First-principles data

Within HSE06@PBE, H2Hg2SiO5 [Imm2] is found to have a calculated smallest direct gap of 2.684 eV. A two-dimensional crystal of As1 Bi1 Se1 Te2 (lattice parameters set to BiInSeTe2 values) was studied in PBE, where its calculated smallest direct gap equals 0.786 eV. Within HSE06@PBE, a sheet of WMoSe4 (+3% biaxial strain in its plane) is found to have a calculated smallest direct gap of 1.600 eV. As measured, InGaZnO4 (R-3m) has a band gap of 3.27 eV (powder, optical gap). Within PBE0, InGaZnO4 [R3m] is found to have a calculated smallest direct gap of 3.645 eV. Within HSE06@PBE, Br3 Cl1 Cs4 [Im-3m] is found to have a calculated smallest direct gap of 5.882 eV. Within PBE, C4 Si3 Ti1 [P3m1] (under biaxial strain of -0.8% in the (0001) plane) is found to have a calculated smallest direct gap of 1.406 eV. In experiments on Li3Sb (Fm-3m), the smallest direct gap is 3.1 eV (film, optical). Within PBE0@PBE, hexagonal Li3Sb is found to have a calculated smallest direct gap of 3.119 eV. Within HSE06@PBE, Bi1 Hf2 Na1 O6 [Fm-3m] is found to have a calculated smallest direct gap of 2.447 eV.